Compound	Space group	System	Method	Remark	Result	measured
fcc Al	-	-	GGA-PBEsol	-	volume 16.1 Å3/atom	volume 16.60 Å³/atom (diffraction)
Mo2Ru3Ag3	No. 38	+1.8% [001]/[010] shear strain	GGA-PBEsol	-	DOS within ~0.2 eV of EF 0.675 states/eV per atom; strain energy per atom 1.233 meV per atom; shear stress component 1.452 GPa	-
ordered ZrS1.5Se0.5	No. 8	-	r2SCAN+rVV10	doubtful: it includes the strain energy of another functional's geometry	E_f -1.58 eV/atom	-
α-WO3	No. 129	under biaxial strain of +0.75% in the (001) plane	PET-OMat-S (machine-learned potential)	doubtful; without LO-TO splitting	highest Γ-point phonon frequency 970 cm-1	-
Pt	No. 225	-	GGA-PBE	-	lattice constant a 3.968 Å; density 20.75 g/cm³; mean NN distance 2.806 Å	a = 3.92 Å (fcc), density 21450 kg/m³ (cubic, 293 K)
LiAgClBr	P4/mmm	-	revTPSS	-	hole effective mass (harmonic mean over directions) 0.576 m_e	-
Sr2LaIrO6	No. 148	-	GGA-PBE	-	total magnetic moment per atom 0.20 μB per atom	-
Cd3SeTe2	No. 156	-	GGA-PBE	-	lattice constant a 4.585 Å; lattice constant c 11.22 Å; density 5.459 g/cm³; mean NN distance 2.773 Å	-
B2 YZn	No. 221	-	LAK	-	volume 23.9 Å3/atom	volume 22.56 Å³/atom (diffraction)
Sb2Ge3O9	-	sheet, +1% uniaxial strain in its plane, at right angles to a shortest lattice vector	PBE0@PBE	-	E_vac − E_CBM 1.43 eV	-
CuFeHf2O6	R3	-	r2SCAN+rVV10	-	total magnetic moment per atom 0.50 μB per atom	-
rhombohedral BaTiO3	-	+2% uniaxial deformation along [0001], cell otherwise fixed	GW (G0W0@LDA)	-	computed minimum direct band gap 5.033 eV	unstrained BaTiO3 (tetragonal, P4mm): smallest direct gap 3.13 eV (single crystal, 298 K, from k^2 extrapolation, optical absorption edge)
NbTi2W3N6	P3m1	at 2.5 GPa	r2SCAN meta-GGA	-	relative volume change -0.718 %	-
MgSiAs2	R-3m	-	GGA-PBEsol	-	DOS within ~0.2 eV of EF 0.410 states/eV per atom; average vF 6.436 10⁵ m/s	-
CsAg3O2	P-3m1	-0.8% biaxial strain in the (0001) plane	r2SCAN+rVV10	-	computed minimum direct band gap 1.642 eV	-
NiCuAl3	P3m1	+2.4% shear strain between [1-100] and [0001]	GGA-PBEsol	-	DOS within ~0.2 eV of EF 0.199 states/eV per atom; strain energy per atom 2.125 meV per atom; shear stress component 2.054 GPa	-
ScRuCd2	No. 225	-	r2SCAN+SOC	-	computed band gap Eg 0.00 eV	-
W3Mo4	No. 69	under biaxial strain of +1.6% in the (001) plane	GGA-PBE	-	lattice constant a 3.224 Å; lattice parameter b 4.561 Å; lattice constant c 30.95 Å; density 13.65 g/cm³; mean NN distance 2.732 Å; shortest center-to-vertex distance in the W coordination polyhedron 2.737 Å	-
GeGa4Te7	No. 164	-	DFT-LDA	doubtful: it includes the strain energy of another functional's geometry	E_f -0.15 eV/atom	-
RuFe	No. 65	-	GGA-PBE	-	total magnetic moment per atom 1.65 μB per atom	-
LaLuF6	No. 10	-	GGA-PBEsol	-	min. optical phonon freq. at Γ (imag. as negative) -59.77 cm-1; ε∞ (isotropic average) 2.487; static refractive index n(0) averaged over directions 1.577	-
Co2FeAl	No. 225	-	GGA-PBEsol	-	lattice constant a 5.642 Å; density 7.421 g/cm³; mean NN distance 2.443 Å	a = 5.73 Å (Heusler)
ZrIr4Ga	F-43m	-	GGA-PBE	-	DOS within ~0.2 eV of EF 0.943 states/eV per atom	-
β-Y2Si2O7	C2/m	+2% uniaxial strain along [001]	HSE06@PBE	-	computed band gap Eg 6.70 eV	-